First-principles data

In₃Pt₂Sc₃ in P-62m by r²SCAN → magnetic moment 0.00 μB per atom
O₆PbPd₃ in Cmmm by r²SCAN (remark: the magnetic order is undecided) → magnetic moment 0.06 μB per atom
S₆ScY₃ in P2₁/m by r2SCAN+rVV10 → magnetic moment 0.00 μB per atom
GeSc₆Se₅ in Pmmm by r²SCAN → magnetic moment 0.00 μB per atom
Al₂Ca₂MgO₁₂Si₃ in P-1 by r²SCAN → magnetic moment 0.00 μB per atom
PrScGe in I4/mmm by r²SCAN (remark: 4f moments left out) → magnetic moment 0.33 μB per atom; vs observed: saturation moment per atom 0.7833 μB (polycrystal, 2 K, magnetization)
Se₄TeZn₅ in I-4m2 by r2SCANh → magnetic moment 0.00 μB per atom
Co₆Fe₅Ge in Immm by r²SCAN → magnetic moment 2.12 μB per atom
Cu2InBSe4 in I-4 by r2SCANh → magnetic moment 0.00 μB per atom
nitrosyl fluoride (NOF) in P2₁2₁2₁ by rev-vdW-DF2 → magnetic moment 0.00 μB per atom
As₄Dy₅S in I4/m by r²SCAN (remark: 4f moments left out) → magnetic moment 0.00 μB per atom
Na2ZnGeO4 in Pc by HSE → magnetic moment 0.00 μB per atom
GeMn₂V in Fm-3m by r²SCAN → magnetic moment 1.24 μB per atom
Hf₃Te₂ in I4/mmm by r2SCAN+D4 → magnetic moment 0.00 μB per atom
Pt2RhGe in I4/mcm by r²SCAN → magnetic moment 0.00 μB per atom
zinc oxalate (ZnC₂O₄) in P2₁/c by r²SCAN → magnetic moment 0.00 μB per atom